Computed values

Al2TaNbO8 [Imm2] by PBEsol0+SOC -> cell volume per atom 10.1 Å³ per atom
MgSe2 [R-3m, no. 166], +2.4% (0001) biaxial strain by HSE06 hybrid DFT -> cell volume per atom 25.8 Å³ per atom
La3Rh2In3 [P-62m] by TM -> cell volume per atom 25.0 Å³ per atom
Mg2Pd2Al [Immm, no. 71], uniaxial strain ε = +1% along [001] by EAM (force field) (remark: doubtful: it relaxed to a cell whose proportions differ from the given one's by over 8%) -> cell volume per atom 19.3 Å³ per atom
L12 TaCo3 [Pm-3m, no. 221] by vdW-DF-cx -> cell volume per atom 11.6 Å³ per atom; vs measured: volume = 12.36 Å³/atom (diffraction)
LaAu2ZnGe2 [P-3m1, no. 164] by DFT (PBEsol) -> cell volume per atom 19.4 Å³ per atom
Ba5Ta4O15 [P-3m1], -0.8% uniaxial strain along [1-100] by r2SCAN meta-GGA -> cell volume per atom 14.3 Å³ per atom; vs measured: unstrained Ba5Ta4O15 (P-3m1): volume = 14.29 Å³/atom (298 K, diffraction)
Al5N2P2As [R3m, no. 160], uniaxial strain ε = -2% along [1-100] by DFT (PBEsol) -> cell volume per atom 16.3 Å³ per atom
Lu3CoNi2 [P4/mmm] by MACE-MPA-0 (machine-learned potential) -> cell volume per atom 17.9 Å³ per atom
SrZrCu2 [P4/mmm, no. 123] by PET-OMat-S (machine-learned potential) -> cell volume per atom 21.4 Å³ per atom
Cu3SeF2 [Immm, no. 71] by r2SCAN meta-GGA -> cell volume per atom 13.6 Å³ per atom
SrCaZnTeO6 [Cm, no. 8] by MACE-MPA-0+D3(BJ) (machine-learned potential) -> cell volume per atom 12.5 Å³ per atom
Al2Ga2P3As [Fmm2] by DFT-LDA -> cell volume per atom 20.4 Å³ per atom
Tl2Ga2SSe3 [R3m, no. 160] by r2SCAN+D3(BJ) -> cell volume per atom 26.6 Å³ per atom
VSn2S3Se3 [R3, no. 146] by rVV10 -> cell volume per atom 23.9 Å³ per atom
CaLa2SbN [P4/mmm, no. 123] by r2SCAN+SOC -> cell volume per atom 25.2 Å³ per atom